Calculated properties

orthorhombic ZnSiN2 (Pna21) / HSE / calculated smallest direct gap 4.971 eV
Ge₂Sb₂Te₅(010) surface (Cm, monoclinic), thickness t = 12.0 Å / GGA-PBEsol / calculated smallest direct gap 0.368 eV; vs observed: bulk Ge2Sb2Te5 (alloy, P-3m1): optical gap = 0.5 eV (optical absorption edge)
ZrSi₃O₈(100) surface (Cmmm, orthorhombic), thickness t = 9.1 Å / GGA-PBE / calculated smallest direct gap 1.979 eV
wurtzite ZnO (P63mc) / HSE06@PBE / calculated smallest direct gap 2.564 eV; vs observed: band gap = 3.37 eV (wurtzite, bulk)
gallium aluminum oxide (GaAlO₃), (0001)-cut slab, roughly 9 angstroms thick / GGA-PBE / calculated smallest direct gap 3.456 eV
CsCl-type CsI(110) surface (Pm3̄m, cubic), thickness t = 9.6 Å / PBE0@PBE / calculated smallest direct gap 5.051 eV; vs observed: bulk CsI (Pm-3m): band gap = 6.2 eV
SnGeO4 (P21/c), (010) surface, 9.4 Å film / HSE06@PBE / calculated smallest direct gap 3.076 eV
CuGaSSe(010) surface (Cc, monoclinic), thickness t = 3.8 Å / DFT-LDA / calculated smallest direct gap 2.024 eV; vs observed: bulk CuGaSSe (I-42d): optical gap = 1.92 eV (temperature not clearly stated, probably 77 K, absorption)
InN (F-43m), (110) surface, 5.3 Å film / GGA-PBE / calculated smallest direct gap 0.755 eV; vs observed: bulk InN (zincblende, F-43m): band gap = 0.61 eV (direct)
Cs₂GeCl₆, (111)-cut slab, thickness ~11 Å, Ag replacing the outermost Cs atoms / HSE / calculated smallest direct gap 2.844 eV
titanium bismuth aluminum oxide (TiBi₂AlO₆) (R3̄, rhombohedral), (112̄0) face, thickness t = 11.1 Å / r²SCAN / calculated smallest direct gap 1.597 eV
rubidium iridium gold carbide (Rb₄IrAuC₄) (P3̄m1, trigonal), (112̄0) face, thickness t = 11.0 Å / GGA-PBE / calculated smallest direct gap 0.509 eV
CrCS (Pmn21), (100) surface, 4.3 Å film / HSEsol (remark: doubtful: the run may have ended in a false, metastable or unconverged electronic or spin state) / calculated smallest direct gap 1.299 eV
cesium rubidium platinum sulfide (CsRbPt₃S₄) (Fmm2, orthorhombic) / r²SCAN / calculated smallest direct gap 1.870 eV
GeI₂ (R3̄m, rhombohedral), 2D sheet, 2L / PBE0@PBE / calculated smallest direct gap 3.594 eV; vs observed: bulk GeI2 (P-3m1): band gap = 2.59 eV (optical measurement)
scandium mercury gallium oxide (ScHgGaO₄) (R3m, rhombohedral) / HSE / calculated smallest direct gap 2.316 eV